Computed values

When orthorhombic GeSi4C [No. 44] is calculated with PET-OMat-S (machine-learned potential) (remark: without LO-TO splitting), the ω_max(Γ) is 573 cm⁻¹. We ran DFT-HSE06 on AgInSTe [Cc] (remark: without LO-TO splitting) and found that its ω_max(Γ) is 301 cm⁻¹. When unstrained CoSi (P213) is measured, the highest zone-centre phonon is 420 cm⁻¹ (single crystal, infrared reflectivity). When orthorhombic cobalt monosilicide (CoSi) [No. 71] (+1.12% shear deformation between [010] and [001]) is calculated with GFN1-xTB (tight binding) (remark: without LO-TO splitting), the ω_max(Γ) is 480 cm⁻¹. We ran r2SCAN+D3(BJ) on orthorhombic CuSiSO2 [No. 26] (remark: without LO-TO splitting) and found that its ω_max(Γ) is 960 cm⁻¹. We ran DFT-r2SCAN on tetragonal Cu2TlAlS4 [No. 121] (remark: without LO-TO splitting) and found that its ω_max(Γ) is 453 cm⁻¹. When tetragonal BaAuAl2Ge [No. 107] is calculated with DFT-HSE06 (remark: without LO-TO splitting), the ω_max(Γ) is 284 cm⁻¹. We ran r2SCAN+D3(BJ) on monoclinic NaTaOCl4 [No. 5] (remark: without LO-TO splitting) and found that its ω_max(Γ) is 537 cm⁻¹. We ran DFT-PBEsol on rhombohedral Mg5ZnO6 [No. 155] (+0.5% biaxial strain parallel to (0001)) (remark: without LO-TO splitting) and found that its ω_max(Γ) is 545 cm⁻¹. We ran SevenNet-l3i5 (machine-learned potential) on tetragonal HfTiNbC3 [No. 107] (remark: without LO-TO splitting) and found that its ω_max(Γ) is 710 cm⁻¹. We ran DFT-PBEsol on orthorhombic Sn7C3 [No. 44] (remark: without LO-TO splitting) and found that its ω_max(Γ) is 605 cm⁻¹. We ran DFT-PBEsol on ThCr2Si2-type LaNi2As2 (+1.5% equibiaxial strain in (001), other strain components zero) (remark: without LO-TO splitting) and found that its ω_max(Γ) is 233 cm⁻¹. When cubic perovskite cesium cadmium chloride is calculated with DFT-r2SCAN (remark: without LO-TO splitting), the ω_max(Γ) is 235 cm⁻¹.